First-principles data

Crystal & Space group & Case & lab value & Theory & Remark & Result \\
\hline
Ge3Sn & P-4m2 & +2% biaxial strain in the (100) plane, other dimensions held & - & MACE-MPA-0 (machine-learned potential) & - & energy relative to the unstrained cell 7.871 meV/atom; mean in-plane stress, positive in tension 2.275 GPa \\
HfSe2 & Pca21 & - & HfSe2 (1T, P-3m1): smallest direct gap 2.02 eV (reflectivity) & HSE & - & computed smallest direct gap 1.884 eV \\
Cd1 Mg2 S4 Zn1 & Pm, No. 6 & - & - & GGA-PBE & - & mean electron mass 0.22 m_e \\
Cu4In3ScO8 & P2/m & on the lattice of Cu4In3GaO8 & - & DFT-LDA & doubtful & hole mass (harmonic mean over directions) 2.949 m_e \\
rutile hafnium dioxide & P4$_2$/mnm, No. 136 & under uniaxial strain of +1.2% in the [100] direction & unstrained HfO2 (monoclinic, P21/c): band gap 5.7 eV & HSEsol & - & computed band gap 5.50 eV \\
Br3 Cl3 Cs2 Pb2 & R-3m, No. 166 & +2% equibiaxial strain in (0001) & - & GGA-PBEsol & - & lattice constant a 8.278 Å; lattice constant c 19.33 Å; density 4.457 g/cm³; mean distance to the nearest neighbour 3.096 Å; shortest distance from Pb to its first shell of neighbours 2.820 Å; longest distance from Pb to its first shell of neighbours 2.946 Å \\
Cd3 Y1 & Fm-3m, No. 225 & at p = 2 GPa & - & GGA-PBEsol & - & computed band gap 0.00 eV \\
F4 Li1 Mg1 Rb1 & P4/mmm, No. 123 & at p = 8 GPa & - & GGA-PBEsol & - & computed band gap 5.85 eV \\
Cd5 S1 Te4 & R3m, No. 160 & - & - & MACE-MPA-0 (machine-learned potential) & - & volume 34.6 Å³/atom \\
Eu1 Mg1 Ni1 & P2$_1$3, No. 198 & - & - & PBE+U & - & largest spin moment on one atom 6.750 μB \\
Ta2MoC3 & C2/m & -0.75% uniaxial strain along [001] & - & r²SCAN & - & density of states within about 0.4 eV of the Fermi level 0.384 states/eV per atom; energy relative to the unstrained cell 0.904 meV/atom; uniaxial stress, positive in tension -3.589 GPa \\
Mo1 N1 Si1 W1 & Pmm2, No. 25 & - & - & PET-MAD-S 1.6 (machine-learned potential) & - & lowest optical phonon at the zone centre (negative if imaginary) 159.3 cm⁻¹ \\
Cr2 Mo1 Si6 & C222, No. 21 & -1.6% equibiaxial strain in (001) & - & GGA-PBE & - & longest distance from Si to its first shell of neighbours 2.603 Å; strain normal to the (001) plane 0.897 % \\
Al2 O6 Sr1 Ti1 & Imm2, No. 44 & - & - & GGA-PBE & - & longest distance from Sr to its first shell of neighbours 2.493 Å \\
Co3Fe & C2/m & +1.2% biaxial strain in the (001) plane & - & GGA-PBEsol & - & net moment 1.82 μB/atom \\
molybdenum diselenide & - & two-dimensional (2D) nanosheet, +1.2% in-plane uniaxial strain perpendicular to the shortest lattice vector & - & Stillinger-Weber (force field) & - & energy relative to the unstrained cell 1.451 meV/atom; uniaxial stress, positive in tension 1.221 N/m \\
Nd1 O3 V1 & Pm-3m, No. 221 & at p = 1.5 GPa & Nd1 O3 V1 (Pm-3m) at ambient pressure: volume 11.77 Å³/atom (diffraction) & MACE-MPA-0 (machine-learned potential) & - & volume 12.1 Å³/atom \\
Ga1 In5 N6 & Cm, No. 8 & under uniaxial strain of -1.6% in the [001] direction & - & GFN1-xTB (tight binding) & - & energy relative to the unstrained cell 0.990 meV/atom; uniaxial stress, positive in tension -1.180 GPa \\
Ag1 Al6 Cu2 & P2/m, No. 10 & - & - & r²SCAN & - & mean distance from the Ag site to its 10 nearest neighbours 2.660 Å \\
In2Ga2AlN5 & I-4m2 & - & - & GGA-PBEsol & - & hole mass (harmonic mean over directions) 0.263 m_e \\
Al1 N3 W2 & Immm, No. 71 & - & - & GGA-PBEsol & - & density 12.82 g/cm³; mean distance to the nearest neighbour 2.028 Å; lattice constant a 2.821 Å; lattice constant b 4.150 Å; lattice constant c 9.662 Å; mean distance from the Al site to its 6 nearest neighbours 1.994 Å \\
phenacite-type germanium(IV) nitride & - & (0001)-plane biaxial strain: -3.6%, cell clamped out of plane & - & GGA-PBEsol & - & mean distance to the nearest neighbour 1.796 Å; shortest distance from N to its first shell of neighbours 1.789 Å; longest distance from N to its first shell of neighbours 1.811 Å \\
ZnCdGeSiO6 & R3 & +1% uniaxial strain along [0001] & - & r²SCAN & - & computed band gap 3.10 eV \\
Mo3 S6 Se2 Ta1 & Imm2, No. 44 & +2% [100] uniaxial strain, lateral dimensions fixed & - & PBE+D3(BJ) & doubtful & density of states within about 0.4 eV of the Fermi level 0.236 states/eV per atom \\
TiNiSi4 & R-3m & -4.5% uniaxial strain along [1-100], other dimensions held & - & GGA-PBEsol & doubtful & energy relative to the unstrained cell 22.33 meV/atom \\
Ag1 Co1 Zn2 & P4/mmm, No. 123 & +1% equibiaxial strain in (001) & - & WC & doubtful & density of states within about 0.2 eV of the Fermi level 0.479 states/eV per atom \\
nickel monosilicide & Pmmn, No. 59 & -2.25% [100] uniaxial strain, lateral dimensions fixed & NiSi (Pnma): highest zone-centre phonon 398 cm⁻¹ (film, Raman scattering at room temperature) & DFT-LDA & without LO-TO splitting & top optical phonon 437 cm-1 \\
Ge1 Si1 Ta1 Ti1 & Pm, No. 6 & lattice parameters set to ZrTiSiGe values & - & GGA-PBEsol & - & density of states within about 0.2 eV of the Fermi level 0.606 states/eV per atom \\
Ni1 O8 P2 Sn1 & Pmc2$_1$, No. 26 & - & - & PBE+U & - & energy of formation -2.31 eV/atom \\
defect chalcopyrite CdGa2Se4 & I-4 & - & smallest direct gap 2.5 eV (photoconductivity) & DFT-LDA & - & computed smallest direct gap 1.255 eV \\
Mg7 Sn1 & P-6m2, No. 187 & lattice parameters set to Mg$_7$Al values & - & LAK & - & density of states within about 0.2 eV of the Fermi level 0.406 states/eV per atom \\
C3 Hf1 Zr2 & P-3m1, No. 164 & - & - & GGA-PBE & - & resistivity times mean free path, ρλ (along c) 29.83 10⁻¹⁶ Ω m² \\